crystal & system & functional & result & experiment \\
\hline
Bi$_4$GeSe$_8$Sn & isolated sheet, +0.5% biaxial strain in its plane & GGA-PBE & theoretical band gap 0.00 eV & - \\
rock-salt CdO & - & DFT-LDA & volume 12.7 Å³ per atom & volume = 12.95 Å³/atom (diffraction) \\